formula, space group, system, functional, remark, result, experiment
tetragonal AlLa6Mg, P4/mmm, -, PET-OMAD-S (machine-learned potential), -, incompressibility 35 GPa, -
tetragonal C3Ge2HfSi4, I-4m2, "-3% uniaxial strain along [001], other dimensions held", LDA, -, calculated energy gap 0.00 eV, -
trigonal Al2NP, P3m1, -, rev-vdW-DF2, -, mean atomic volume 14.0 Å^3/atom, -
monoclinic GeS2Se2Si, C2, -0.5% uniaxial strain along [001], LDA, without LO-TO splitting, highest-frequency Γ mode without LO–TO splitting 515 1/cm, -
Ca3NiReSe7, I4mm, at 1.5 GPa, GGA-PBEsol, -, density of states within about 0.4 eV of the Fermi energy 0.546 states/eV per atom, -
orthorhombic HfO8Zr3, C222, -, r²SCAN+D3(BJ)-ATM, -, calculated energy gap 4.58 eV, -
cubic AgCdMg2, Fm-3m, at 8 GPa, GGA-PBEsol, -, mean atomic volume 17.1 Å^3/atom, -
rhombohedral Al2SSe, R3m, -, LDA, -, mean atomic volume 22.3 Å^3/atom, -
cubic CoRh2O4 (cobalt rhodium oxide), Fd-3m, -, MACE-MPA-0 (machine-learned potential), -, mean atomic volume 11.4 Å^3/atom, -
GeSe (germanium(II) selenide), -, "2D sheet, +0.75% uniaxial strain along a shortest lattice vector", GGA-PBEsol, -, lowest optical phonon frequency at Γ (imaginary shown as negative) 63.38 1/cm, -
orthorhombic AlCsSeTe, Fmmm, "+3% uniaxial strain along [010], other dimensions held", optB88-vdW, doubtful, hole eff. mass (directional harmonic avg.) 0.624 m_0, -
monoclinic hafnium(IV) oxide, -, -1% biaxial strain in the (001) plane, GGA-PBE, -, maximum distance from Hf to its first-shell neighbors 2.269 angstrom; out-of-plane strain normal to (001) 0.929 %, -
lanthanum dititanate pyrochlore, -, +3% uniaxial strain along [110], GGA-PBE, -, calculated min. direct gap 2.690 eV, unstrained La2Ti2O7 (P21): optical gap = 4.0 eV
NiAs-type manganese monoantimonide, P63/mmc, -, GGA-PBE, -, magnetic moment per atom 1.60 μB per atom, "saturation moment per atom = 1.75 μB (NiAs type, extrapolated to 0 K)"
tetragonal Ge2SiSn, I-42d, -, PET-OMAD-S (machine-learned potential), -, mean atomic volume 24.5 Å^3/atom, -
ReSSe, P-1, -2% biaxial strain in the (001) plane, PBE+D3(BJ), -, hole eff. mass (directional harmonic avg.) 0.952 m_0; energy relative to the unstrained structure 13.60 meV atom⁻¹; average in-plane stress (tensile positive) -5.813 GPa, -
trigonal CHfMo2N2, P3m1, at 2 GPa, GGA-PBEsol, -, mean atomic volume 12.2 Å^3/atom, -
ReSeTe, -, "2D sheet, on the lattice of WSeTe", SevenNet-l3i5 (machine-learned potential), doubtful: it relaxed to a cell whose proportions differ from the given one's by over 8%; without LO-TO splitting, highest-frequency Γ mode without LO–TO splitting 263 1/cm, -
Mo4SSe7, Pm, -, rVV10, doubtful, CBM effective mass 0.53 m_0, -
trigonal Al3AsPSb, P3m1, -, PET-MAD-S 1.6 (machine-learned potential), -, modulus of rigidity (Hill average) 35.87 GPa; polycrystalline Young's modulus (Hill) 90.77 GPa; C11 114.5 GPa; C12 40.09 GPa; C13 34.16 GPa; C33 134.5 GPa, -
orthorhombic CuSScTe, Pmm2, -, r²SCAN, -, lattice parameter a 4.029 angstrom; b 4.803 angstrom; cell length c 4.489 angstrom; D_calc 5.126 g cm⁻³; mean nearest-neighbour distance 2.460 angstrom; shortest S–neighbor distance in the first coordination shell 2.331 angstrom, -
bct elemental tin, I4/mmm, -, GGA-PBEsol, -, mean atomic volume 26.2 Å^3/atom, volume = 29.51 Å³/atom (diffraction)
orthorhombic BErMn2Si, Cmcm, -, GGA-PBE, -, formation energy from the elements -0.41 eV per atom, -
orthorhombic Hf2MoSi4Ti, Pmmm, at 12 GPa, r²SCAN, -, density of states within about 0.2 eV of the Fermi energy 0.517 states/eV per atom, -
monoclinic Ge4SSe3, Pm, -, rev-vdW-DF2, -, mean atomic volume 22.8 Å^3/atom, -
alpha-plumbous fluoride, -, "+3.6% biaxial strain in the (001) plane, other dimensions held", PBE0@PBE, -, calculated min. direct gap 6.587 eV, "unstrained PbF2 (cubic, Fm-3m): band gap = 5.0 eV"
InCl3 (indium trichloride), -, 2D sheet, GGA-PBEsol, -, calculated min. direct gap 3.988 eV, -
Ta2NbSi6, C222, -, MACE-MPA-0 (machine-learned potential), -, formation energy from the elements -0.51 eV per atom, -
Ti10CrSb5, I422, -, GGA-PBE, -, maximum local spin moment 0.000 Bohr magnetons, -
hexagonal As2S3Y4, P-6m2, -, TPSS, doubtful: it includes the strain energy of another functional's geometry, formation energy from the elements -1.72 eV per atom, -
rhombohedral AlIn3N4, R3m, -, r²SCAN+D3(BJ), -, calculated energy gap 0.47 eV, -
monoclinic CoI4K2, P21/m, +1.6% biaxial strain in the (001) plane, SevenNet-l3i5 (machine-learned potential), -, mean atomic volume 44.0 Å^3/atom, -